Calculated properties

crystal, space group, system, functional, result, experimental value
Ta2W3Ni, R-3m, -, HSE, density of states within about 0.2 eV of the Fermi level 0.987 states/eV per atom, -
ZnGa₂GeN₄, #25, at the lattice parameters of ZnGa₂SnN₄, PBE0, calculated smallest direct gap 2.091 eV, "unstrained ZnGa2GeN4 (alloy, P63mc): band gap = 3.02 eV"